According to optB88-vdW, TaVC2 (space group R-3m) has a V/N of 10.2 Å3/atom.
At the DFT-r2SCAN level, CdIn4As4S (space group R3m) shows a V/N of 28.0 Å3/atom.
In experiments on unstrained Mo4GaSe8 (F-43m), the volume is 20.17 Å³/atom (100 K, diffraction). According to DFT-PBEsol, lacunar spinel Mo4GaSe8 (+1% biaxial strain parallel to (111)) (remark: doubtful: the cells may differ in a second way, such as a distortion that only some of them made, so their differences needn't come from the stated change) has a V/N of 20.0 Å3/atom.
According to SevenNet-l3i5+D3(BJ) (machine-learned potential), Sn3S5Se (space group P3m1) has a V/N of 23.2 Å3/atom.
In experiments on AlCu (C2/m), the volume is 14.03 Å³/atom (diffraction). At the DFT-PBE level, eta2-AlCu (space group C2/m) shows a V/N of 14.2 Å3/atom.
At the DFT-PBEsol level, ordered GaP0.4As0.4Sb0.2 (space group I-4m2) (+1.2% biaxial strain parallel to (001)) shows a V/N of 23.0 Å3/atom.
At the PET-OMAD-S (machine-learned potential) level, ZrGeSi4N8 (space group R3m) shows a V/N of 9.5 Å3/atom.
At the DFT-PBEsol level, RuIr2Ni3Si3 (space group Amm2) shows a V/N of 11.9 Å3/atom.
At the DFT-PBE level, In2GaAs3 (space group I-4m2) shows a V/N of 27.7 Å3/atom.
At the DFT-PBE level, ordered ScIn0.5Ga0.5Se3 (space group P-3m1) shows a V/N of 26.6 Å3/atom.
At the PET-OMAD-S (machine-learned potential) level, PbSi2CGe2 (space group P3m1) shows a V/N of 18.4 Å3/atom.
At the PBEsol+D3 level, ordered NaBr0.75Cl0.25 (space group Pm-3m) shows a V/N of 24.3 Å3/atom.
At the DFT-PBE level, Li2PdIn (space group F-43m) (uniaxial strain ∥ [111]: +1%) shows a V/N of 16.5 Å3/atom.
At the DFT-PBEsol level, ordered Ge0.125Si0.875 (space group Amm2) (under an applied pressure of 1.5 GPa) shows a V/N of 20.0 Å3/atom.
At the PET-OMAD-S (machine-learned potential) level, ordered Sn0.5Ge0.5O2 (space group P-421m) shows a V/N of 10.8 Å3/atom.
Experimentally, unstrained MoS2 (R3m) has a volume of 17.68 Å³/atom (diffraction). According to PET-OMAD-S+D3(BJ) (machine-learned potential), 3R-MoS2 (space group R3m) (uniaxial strain ∥ [11-20]: +2.4%) has a V/N of 16.4 Å3/atom.
At the DFT (LDA) level, HfVO4 (space group I-4m2) (Imm2 starting structure) shows a V/N of 11.9 Å3/atom.
According to DFT-PBEsol, Pb3SnSe4 (space group P4/mmm) has a V/N of 28.5 Å3/atom.
At the DFT (LDA) level, Ru5Ir (space group P-6m2) (uniaxial strain ∥ [1-100]: +1.6%) shows a V/N of 13.4 Å3/atom.
According to DFT-PBEsol, NbCd (space group Pmma) (-0.5% biaxial strain parallel to (001)) has a V/N of 18.4 Å3/atom.
At the MACE-MPA-0 (machine-learned potential) level, La2Mn3Ir3Ge4 (space group P2/m) (-0.75% biaxial strain in the (001) plane) shows a V/N of 17.5 Å3/atom.
When unstrained NiSi (Pnma) is measured, the volume is 12.09 Å³/atom (diffraction). According to DFT-PBE, MnP-type NiSi (space group Pnma) (uniaxial strain ∥ [001]: +2.4%) has a V/N of 12.3 Å3/atom.
As measured, InP (F-43m) has a volume of 25.27 Å³/atom (diffraction). At the DFT-PBE level, zincblende InP shows a V/N of 26.4 Å3/atom.
According to vdW-DF2, ordered W0.5Mo0.5O3 (space group P4/mmm) (under an applied pressure of 7.5 GPa) has a V/N of 14.1 Å3/atom.